Task: estimate the Hartree-Fock result for the neutral C self-interstitial in CdHgC₄N₄S₄ [P1] (28-atom simulation cell) (remark: doubtful).
Answer: calculated widest gap near the Fermi level 8.558 eV
When undoped CdHgC4N4S4 (I-4) is measured, the band gap is 3.27 eV.

Q: What does PBEsol give for Pb substituting for Tl in ScTlGeBr6 [P312] (1 in 6)?
A: The calculated widest gap near the Fermi level is 2.380 eV and the calculated gap between filled and empty levels is 0.000 eV.

Q: What does revPBE0 give for Mg replacing Zn (site 1 of 2) in ordered Cd₀.₄Zn₀.₆O [R-3m] (site fraction 1/12)?
A: The calculated widest gap near the Fermi level is 2.459 eV and the calculated gap between filled and empty levels is 2.459 eV.
In the lab, Cd0.4Zn0.6O (alloy, wurtzite, P63mc) shows an optical gap of 2.95 eV (direct, electrodeposited polycrystalline film, optical transmission).

Task: estimate the mTASK result for a neutral H interstitial in Hf4Se5Te3 [Pm] (24-atom cell).
Answer: calculated widest gap near the Fermi level 0.838 eV and calculated gap between filled and empty levels 0.000 eV

Task: estimate the HISS result for K₂Mn₃S₄ [P2/c] (remark: not the ground state).
Answer: calculated widest gap near the Fermi level 3.058 eV, calculated gap between filled and empty levels 3.058 eV and largest spin moment on one atom 4.512 μB

Q: What does r2SCAN give for AgInTe₂ [I-42d]?
A: The calculated widest gap near the Fermi level is 0.549 eV and the calculated gap between filled and empty levels is 0.549 eV.
Measurements on AgInTe2 (I-42d) find a band gap of 0.95 eV (chalcopyrite).

Task: estimate the r2SCAN result for a neutral Al-on-P antisite (next to 4 In) in In₄AlP₃As₂ [Imm2] (30-atom simulation cell).
Answer: calculated widest gap near the Fermi level 0.540 eV and calculated gap between filled and empty levels 0.000 eV

Q: What does MN12-SX give for a neutral Ga-on-Sc antisite in Sc2In2GaN5 [R-3m] (30-atom cell)?
A: The calculated widest gap near the Fermi level is 2.321 eV and the calculated gap between filled and empty levels is 2.321 eV.

Q: What does HSE06 give for Bi replacing Se (site 2 of 2) in BaSc₂Se₄O₁₂ [P-1] (site fraction 1/8)?
A: The calculated widest gap near the Fermi level is 4.393 eV, the calculated gap between filled and empty levels is 1.236 eV, the net spin moment of the cell is 1 μB and the largest spin moment on one atom is 0.363 μB.

Q: What does AM05 give for a neutral O interstitial defect in RbAgSiF₆ [P312] (27-atom simulation cell)?
A: The calculated widest gap near the Fermi level is 2.873 eV and the calculated gap between filled and empty levels is 0.000 eV.

Q: What does HSEsol give for a neutral Cs-on-Rb antisite in Cs₂RbInI₄ [P2/m] (32-atom simulation cell)?
A: The calculated widest gap near the Fermi level is 3.625 eV and the calculated gap between filled and empty levels is 3.625 eV.

Task: estimate the r2SCAN+D3(BJ) result for In₄Ga₂Se₅S [P3m1].
Answer: calculated widest gap near the Fermi level 0.882 eV and calculated gap between filled and empty levels 0.882 eV

Task: estimate the AM05 result for S replacing O in NaGaGeO₄ [I-4] (site fraction 1/20).
Answer: calculated widest gap near the Fermi level 2.936 eV and calculated gap between filled and empty levels 2.936 eV

Task: estimate the PBEsol result for Bi₂MoO₆ [P4₂/mnm].
Answer: calculated widest gap near the Fermi level 0.839 eV and calculated gap between filled and empty levels 0.839 eV
In the lab, Bi2MoO6 (Aurivillius layered, Pca21) shows a band gap of 2.72 eV (powder, 300 K, UV-Vis diffuse reflectance).

Task: estimate the PBEsol result for Cd replacing Ni in Ni₂SiO₄ spinel (site fraction 1/8).
Answer: calculated widest gap near the Fermi level 0.721 eV and calculated gap between filled and empty levels 0.721 eV

Task: estimate the HSE06 result for the neutral Zn self-interstitial in Cd₂Zn₃S₂Te₃ [R3m] (30-atom simulation cell).
Answer: calculated widest gap near the Fermi level 1.429 eV and calculated gap between filled and empty levels 1.429 eV

Task: estimate the HISS result for Ta substituting for Al in CuAlTe2 [I-42d] (1 in 8).
Answer: calculated widest gap near the Fermi level 1.645 eV, calculated gap between filled and empty levels 1.645 eV, net spin moment of the cell 2 μB and largest spin moment on one atom 1.393 μB
As measured, undoped CuAlTe2 (chalcopyrite, I-42d) has a band gap of 2.06 eV (300 K).

Task: estimate the PBEsol result for a neutral Cs-site vacancy (site 1 of 2) in Cs₃As₂Cl₉ [P-3m1] (28-atom simulation cell).
Answer: calculated widest gap near the Fermi level 2.237 eV and calculated gap between filled and empty levels 0.000 eV

Q: What does HSE06@PBE give for a neutral Te-on-Hg antisite in ordered Hg₀.₅Mg₀.₅Te [R3m] (28-atom simulation cell)?
A: The calculated widest gap near the Fermi level is 1.527 eV and the calculated gap between filled and empty levels is 1.527 eV.

Q: What does LDA give for Ge replacing N in CsNO₂ [P3₁21] (x_Ge = 5.56%)?
A: The calculated widest gap near the Fermi level is 1.562 eV and the calculated gap between filled and empty levels is 0.590 eV.

Q: What does HSE06 give for N replacing S (site 1 of 2) in ordered CdS₀.₇₅Se₀.₂₅ [P-4m2] (site fraction 1/12)?
A: The calculated widest gap near the Fermi level is 1.609 eV and the calculated gap between filled and empty levels is 0.000 eV.

Q: What does HSE06 give for PbCd5Se6 [R3]?
A: The calculated widest gap near the Fermi level is 1.256 eV and the calculated gap between filled and empty levels is 1.256 eV.

Task: estimate the DD-r2SCANH result for Hg replacing Cu (site 2 of 3) in Cu₂GaAlO₄ [Imm2] (site fraction 1/8) (remark: doubtful).
Answer: calculated widest gap near the Fermi level 1.283 eV
When undoped CuAl0.5Ga0.5O2 (alloy, R-3m) is measured, the band gap is 2.84 eV (optical absorption).

Q: What does HISS give for Y2ScAlO6 [P21/c]?
A: The calculated widest gap near the Fermi level is 7.267 eV and the calculated gap between filled and empty levels is 7.267 eV.